At the HSE06 level, the (111) face of Ni₆In₂N (Fm3̄m) (17.3 Å film) shows a work function of 4.9 eV. At the r2SCAN0 level, H4CoO2Br2 (C2/m) (remark: doubtful) shows a calculated widest gap near the Fermi level of 5.490 eV. At the EAM (force field) level, Co₂AgCu (R3m) shows a shear modulus (Hill average) of 41.81 GPa, a Young's modulus (Hill average) of 113.9 GPa, an elastic constant C11 of 206.8 GPa, an elastic constant C12 of 106.8 GPa, an elastic constant C13 of 93.57 GPa and an elastic constant C33 of 242.6 GPa. According to vdW-DF3-opt1, neutral V_Ir in IrNi₃Si₂ (Pmc2₁) (24-atom cell, from the pure elements) (remark: doubtful: it includes the strain energy of another functional's geometry) has a formation energy of 1.3 eV. At the PBEsol level, W_Ti in TiTa₅ (P2₁/m) (1 in 4) shows a substitution energy of -0.3 eV. At the r2SCAN+rVV10 level, In₄GaAl₃Sb₈ (Cm) (remark: doubtful: it includes the strain energy of another functional's geometry) shows a formation energy of -0.2 eV per atom. According to HSE06, the (101) face of ThCr2Si2-type SrRh₂As₂ (15.2 Å film) has a calculated band gap of 0.0 eV. At the HSE06 level, a two-dimensional (2D) nanosheet of Co₂TeO₃Cl₂ (P2₁/m) (1 layer) shows an electron affinity of 4.7 eV. According to r²SCAN, Bi substituting for W in WCrO4 (Cmmm) (1 in 4) (remark: not the ground state) has a density of states within about 0.4 eV of the Fermi level of 0.076 states/eV per atom, a spin polarisation near the Fermi level of 84.51 %, a net spin moment of the cell of 13 μB and a largest spin moment on one atom of 2.540 μB. According to PET-OMAD-S (machine-learned potential), the (11-20) surface of MgCN2 (P63/mmc) (4.9 Å film) has a surface energy of 0.8 J/m². At the vdW-DF-C09 level, B_Ge in Tl₂GeSe₃ (P1̄) (1 in 6) (remark: doubtful: it includes the strain energy of another functional's geometry) shows a substitution energy of 0.7 eV. According to PBEsol, La₆SbTe₃S₂ (C2/m) (remark: without LO-TO splitting) has a highest zone-center phonon of 246 cm⁻¹. According to HSE06, the (010) face of LaZn₂GaGe (Imm2) (6.4 Å film) has a calculated band gap of 0.0 eV. At the LDA level, a two-dimensional (2D) nanosheet of Al₂Se₃ (P3m1) (3 layers) (remark: doubtful) shows a work function of 6.6 eV. At the SevenNet-l3i5 (machine-learned potential) level, ordered Ge₁.₅Si₁₅.₅Ga (Fmm2) (far pair) shows an interaction energy of the pair (negative for attraction) of 0.067 eV. At the OFR2 level, a neutral Ga-on-La antisite in La4AgGa (P4/mcc) (24-atom cell, from the pure elements) (remark: doubtful: it includes the strain energy of another functional's geometry) shows a formation energy of -0.1 eV. At the HSE06+D3(BJ) level, tetradymite-type Sb₂SeTe₂ shows a calculated widest gap near the Fermi level of 0.465 eV and a calculated gap between filled and empty levels of 0.465 eV. As measured, it has a band gap of 0.34 eV (296 K, optical transmission). At the LAK level, a neutral Ge-on-Sn antisite in SnGe6Si (R3) (32-atom cell, from the pure elements) (remark: doubtful: it includes the strain energy of another functional's geometry) shows a formation energy of -0.4 eV. According to r2SCAN+rVV10, Sb_Si in Y₂Cr₂CSi₂ (C2/m) (1 in 8) (remark: doubtful: it includes the strain energy of another functional's geometry) has a substitution energy of 0.7 eV. At the r²SCAN level, a (110) film of YAg2In (about 10 Å thick, with Cd for the outermost Ag) shows a work function of 4.0 eV. At the PBEsol level, the (100) surface of KLiZnTe2 (C2/m) (18.0 Å film) shows a mean distance to the nearest neighbour of 2.808 Å, a distance between the film's outermost nuclei of 16.39 Å and a shortest distance between two atoms of 2.565 Å. At the PBEsol level, Fe₄As₃PSe₄ (P1) shows a formation energy of -0.4 eV per atom. According to r²SCAN, the (110) face of Ca₄YSe₅ (I4/mmm) (11.6 Å film) has a surface energy of 0.5 J/m². At the HSE06 level, a (10-10) film of La2Ir (about 11 Å thick) shows a density of states within about 0.2 eV of the Fermi level of 0.831 states/eV per atom.